DFT results

formula, symmetry, case, method, result, measured
Cd3IrO6, "P-31c, #163", -, r²SCAN, elastic shear modulus 33 GPa; Young's modulus 91 GPa, -
TbInZrS5, "C2/m, #12", -, r²SCAN+rVV10, V/N 21.8 A^3/atom, -
Ge3Se4, P3, -, r²SCAN+rVV10, E_f -0.26 eV/atom, -
InAlBi2, "Pna21, #33", -, r²SCAN+rVV10, E_f 0.00 eV/atom, -
Zr4Mn6InGa, "P-3m1, #164", -, r²SCAN, E_f -0.26 eV/atom, -
MAB phase manganese aluminum boride(041), -, -, r²SCAN, surface energy σ 1.85 J/m2, -
Co2MnO5(OH), "Cm, #8", -, r²SCAN, density 5.41 g/cm^3; energy relative to competing phases 10 meV/atom; E_coh 4.63 eV/atom, -
CoPd5Pb2Bi2Se4, "P1, #1", -, r²SCAN, density 9.36 g/cm^3; energy relative to competing phases 44 meV/atom; E_coh 3.62 eV/atom; electronic DOS g(E_F) 0.29 per eV per atom, -
Nb7Fe8Sb8, "F-43m, #216", -, r²SCAN, net spin moment 0.00 μB/atom, -
TiCrMnC, "P4/mmm, #123", -, r²SCAN, net spin moment 0.43 μB/atom, -
MnNi3, "P63/mmc, #194", -, r²SCAN, density 8.54 g/cm^3; energy relative to competing phases 32 meV/atom; E_coh 4.45 eV/atom; electronic DOS g(E_F) 0.64 per eV per atom, -
Mn5Ga3Ge2, "Cmcm, #63", -, r²SCAN, V/N 15.3 A^3/atom, -
NbFe4Si2, "P42/mnm, #136", -, r²SCAN, E_f -0.25 eV/atom, -
Cu3O4, Fm-3m, -, SCAN, net spin moment 0.14 μB/atom, -
Ba2GeSiP4, "C2, #5", -, r²SCAN, E_f -0.73 eV/atom, -
Ti3TaC4, "Pm-3m, #221", -, r²SCAN, E_f -0.96 eV/atom, -
PbCuF4, I4/mcm, -, r²SCAN+U, theoretical band-gap energy 2.64 eV, -
Ni2SeS, "P-6m2, #187", -, r²SCAN+rVV10, largest local moment 1.16 μ_B; J_s 0.00 T; energy gain of the FM state over the most stable alternative spin configuration -213 meV per magnetic atom, -
HfNbMn4, "R3m, #160", "double counting: fixed, bands: r2scan, kelvin: 600", r²SCAN+DMFT at 600 K with a fixed double counting, "percentage of magnetic-ion-derived states at the poorer edge of the DMFT gap E_g, reported as 0 if E_g is zero or set by a wide band 0.00 %", -
Ta3Nb2Fe7, P-3m1, -, r²SCAN, largest local moment 2.43 μ_B; J_s 0.00 T; abs((N_↑ − N_↓)/(N_↑ + N_↓)) at E_F 0.00 %; energy gain of the FM state over the most stable alternative spin configuration -27 meV per magnetic atom, -
cobalt bromide, "P42/nmc, #137", -, r²SCAN+U, net spin moment 0.00 μB/atom, -
MnPdGa4, I4/mmm, "double counting: fixed, bands: pbesol, kelvin: 600", "PBEsol+DMFT at 600 K with a fixed double counting, paramagnetic", PM-state E_gap (DMFT) 0.0 eV; DMFT mass enhancement 1.50; DMFT Sommerfeld coefficient per mole of formula units 8.8 mJ/(mol K²); largest long-lived local moment along one axis in paramagnetic DMFT 0.68 μ_B; maximum DMFT instantaneous local moment √⟨m_z²⟩ 2.17 μ_B, -
MgGeN2, R-3m, -, HSE, theoretical min. direct gap 4.25 eV, "MgGeN2 (Pna21): band gap = 4.28 eV (film, optical transmittance)"
YAl(BO3)2, "R-3, #148", -, r²SCAN+U, net spin moment 0.00 μB/atom, -
La2TiN3, "Immm, #71", -, r²SCAN, E_f -1.52 eV/atom, -
CoPdTiO6, "P312, #149", -, r²SCAN+U, net spin moment 0.00 μB/atom, -
In5As4P, R3m, -, r²SCAN+rVV10, net spin moment 0.00 μB/atom, -
CoNi4PdB2, Pmn21, -, GGA-PBEsol, elastic shear modulus 79 GPa; Young's modulus 215 GPa, -
SrNbVO6, "C2, #5", -, r²SCAN, E_f -2.96 eV/atom, -
BiGa2O5, "Pc, #7", -, HSE06+D3, net spin moment 0.00 μB/atom, -
LiAg2Cl3(11-23), "P-3m1, #164", -, r²SCAN, surface energy σ 0.28 J/m2, -
BaZnSbTe4, P21/c, -, r²SCAN, net spin moment 0.00 μB/atom, -